W3Te4 (P63/m, hexagonal); PET-MAD-S 1.6 (machine-learned potential); V/N 24 Å³ per atom
B2 PdMn, -2.4% isotropic strain within the (001) plane; HSE06 (remark: not the ground state); V/N 16 Å³ per atom; vs lab value: unstrained PdMn (Pm-3m): volume 15.63 Å³/atom (diffraction)
LiGaO2 (I-42d); mBEEF; V/N 11 Å³ per atom; vs lab value: LiGaO2 (Pna21): volume 10.75 Å³/atom (diffraction)
Bi4Te3O4 (Amm2, orthorhombic); PBEsol; V/N 22 Å³ per atom
Cu2LiKBr4 (I222, orthorhombic), -0.5% [010] uniaxial strain; PBEsol+D3; V/N 24 Å³ per atom
Ag2CaSr (Fm-3m, cubic); PBEsol; V/N 26 Å³ per atom
Sn7Si (R3m, rhombohedral), -0.75% isotropic strain within the (11-20) plane; HSEsol; V/N 32 Å³ per atom
PbGe3 (C2/m, monoclinic); PBEsol; V/N 27 Å³ per atom
In2B2NSb3 (P3m1, trigonal); r2SCAN; V/N 22 Å³ per atom
HfTiSi (P4/nmm), +1.6% uniaxial strain along [110]; r2SCAN+SOC; V/N 17 Å³ per atom
HfAl2PbSe6 (R-3, rhombohedral); MACE-MPA-0+D3(BJ) (machine-learned potential); V/N 26 Å³ per atom
Be2BaP2 (I4/mmm, tetragonal); r2SCAN; V/N 18 Å³ per atom
Ag3PS4 (P-43m, cubic); PET-OMAD-S (machine-learned potential); V/N 21 Å³ per atom; vs lab value: Ag3PS4 (Pmn21): volume 21.32 Å³/atom (diffraction)
TiPt2Se5Te (Cm), at 1.5 GPa; BEEF-vdW; V/N 24 Å³ per atom
InTlBa2Sb2 (Cm, monoclinic); r2SCAN; V/N 38 Å³ per atom
LiAlI4 (I-4), -1.5% biaxial strain in the (100) plane; TM (remark: doubtful: the cell may not be fully relaxed); V/N 37 Å³ per atom
SnAuBaGe2 (I4mm, tetragonal); r2SCAN; V/N 25 Å³ per atom
beta-Lu2Si2O7, pressurized to 12 GPa; PET-OMat-S (machine-learned potential); V/N 12 Å³ per atom; vs lab value: Lu2Si2O7 (C2/m) at ambient pressure: volume 12.51 Å³/atom (293 K, diffraction)
SrBa3N4Br2 (P1, triclinic); LDA; V/N 22 Å³ per atom
MoReSn2S8 (P3m1, trigonal); r2SCAN+rVV10; V/N 20 Å³ per atom
MgAcGeBr (R-3m), at 0.5 GPa; MACE-MPA-0+D3(BJ) (machine-learned potential); V/N 29 Å³ per atom
Ni3InSn2 (Cmmm); r2SCAN+rVV10; V/N 17 Å³ per atom
CdO (Pm-3n, cubic); r2SCAN; V/N 20 Å³ per atom; vs lab value: CdO (Fm-3m): volume 12.95 Å³/atom (diffraction)
NbIr2Ga (I4/mmm); MACE-MPA-0 (machine-learned potential); V/N 15 Å³ per atom
AlBN2 (P-4m2, tetragonal); LAK; V/N 8 Å³ per atom
MoP (P-6m2), +3% biaxial strain in the (11-20) plane; r2SCAN; V/N 15 Å³ per atom; vs lab value: unstrained MoP (P-6m2): volume 14.35 Å³/atom (diffraction)
Ca4SiGe (R-3m); PET-OMAD-S (machine-learned potential); V/N 30 Å³ per atom
InLa7 (Fm-3m, cubic), +3% [110] uniaxial strain; HSE06; V/N 36 Å³ per atom
Hf2N2Se (Immm, orthorhombic); r2SCAN; V/N 17 Å³ per atom
Hf4CN3 (Pmmm); TM; V/N 12 Å³ per atom
cubic YOH (F-43m); r2SCAN; V/N 12 Å³ per atom
Hg2CdTe2Se (Cmc21, orthorhombic); PET-OMAD-S (machine-learned potential); V/N 32 Å³ per atom